First-principles data

| Compound | Symmetry | System | Functional | Remark | Result | observed |
|---|---|---|---|---|---|---|
| ordered Hg$_{0.5}$Zn$_{0.5}$Se | No. 160 | +2% (0001) biaxial strain | PET-OMat-S (machine-learned potential) | - | E(ε) − E(0) 5.775 meV per atom; mean in-plane stress σ$_∥$ (positive = tensile) 1.654 GPa | - |
| AlGaSr | No. 187 | - | PET-OMat-S (machine-learned potential) | without LO-TO splitting | maximum zone-center phonon frequency (no LO-TO splitting) 285 cm^-1 | - |
| ordered MgSn$_{0.5}$Si$_{0.5}$O$_3$ | No. 146 | - | PBE | - | formation enthalpy -2.3 eV/atom | - |
| Ba$_3$O$_9$SrTa$_2$ | No. 164 | -3% (0001) biaxial strain | LDA | - | reciprocal of the direction-averaged inverse hole effective mass 1.311 m₀; E(ε) − E(0) 17.16 meV per atom; mean in-plane stress σ$_∥$ (positive = tensile) -6.359 GPa | - |
| rutile-type CrO$_2$ | - | relaxed from the Pnnm structure | PBEsol | - | atomic volume 9 Å3/atom | volume = 9.50 Å³/atom (diffraction) |
| ordered In$_{0.5}$Ga$_{0.5}$Sb | No. 156 | - | PET-OMAD-S (machine-learned potential) | - | B$_0$ 44 GPa | - |
| alpha-CaAlF5 | C2/c | - | PBE | - | atomic volume 14 Å3/atom | volume = 13.09 Å³/atom (diffraction) |
| wurtzite InN | - | - | PBE | - | atomic volume 16 Å3/atom | volume = 15.39 Å³/atom (diffraction) |
| InAlBN3 | Cmcm | - | r2SCAN+rVV10 | doubtful: it includes the strain energy of another functional's geometry | formation enthalpy -0.5 eV/atom | - |
| O$_{18}$TlW$_6$ | No. 183 | - | PBEsol | - | D$_{calc}$ 7.302 g/cm^3; average nearest-neighbor distance ⟨d$_{NN}$⟩ 1.951 angstrom; lattice parameter a 7.415 angstrom; lattice constant c 7.618 angstrom; ⟨d⟩ from the Tl site to its 6 NNs 3.050 angstrom | - |
| ordered SrHf$_{0.5}$Ti$_{0.5}$O$_3$ | No. 99 | - | PBE+U | doubtful | atomic volume 13 Å3/atom | - |
| LiNbO$_3$ | No. 160 | - | PET-MAD-S 1.6 (machine-learned potential) | without LO-TO splitting | maximum zone-center phonon frequency (no LO-TO splitting) 708 cm^-1 | LiNbO3 (R-3): highest zone-centre phonon = 738 cm⁻¹ (powder, Raman scattering) |